Task: estimate the PET-OMat-S (machine-learned potential) result for hexagonal VZn<sub>3</sub> (No. 194).
Answer: lowest zone-centre optic mode frequency (negative when imaginary) 93.92 1/cm

Task: estimate the HSE12s result for IrWO4 (I41md).
Answer: largest local magnetic moment (spin contribution) 0.572 Bohr magnetons

Task: estimate the HSE result for rhombohedral Ni<sub>3</sub>SeO<sub>5</sub> (No. 146) (remark: doubtful: it includes the strain energy of another functional's geometry).
Answer: formation energy per atom -0.58 eV/atom

Q: What does PBEsol+DMFT give for TaMnPt2 (Fmmm)?
A: The maximum long-time d-shell magnetic moment in the paramagnetic phase is 3.082 Bohr magnetons and the largest instantaneous d-electron local moment is 3.339 Bohr magnetons.

Q: What does PET-OMat-S (machine-learned potential) give for cubic SrF2 (Fm-3m) (started as Pnma) (remark: doubtful: a label or description may not fit the structure that was computed)?
A: The volume is 16.8 Å³/atom.
When SrF2 (Fm-3m) is measured, the volume is 16.26 Å³/atom (diffraction).

Task: estimate the MACE-MPA-0+D3(BJ) (machine-learned potential) result for cubic ordered Cd<sub>0.75</sub>Zn<sub>0.25</sub>O (No. 215) (+1% biaxial strain in the (110) plane, other dimensions held) (remark: without LO-TO splitting).
Answer: highest Γ-point phonon frequency 473 1/cm

Q: What does HSE give for Zn5S2Se2Te (I-4m2)?
A: The formation energy per atom is -0.83 eV/atom.

Task: estimate the r²SCAN result for cubic Fr<sub>2</sub>BaSrF<sub>6</sub> (No. 225).
Answer: frequency of the highest optical mode at Γ in the computed cell 430.1 1/cm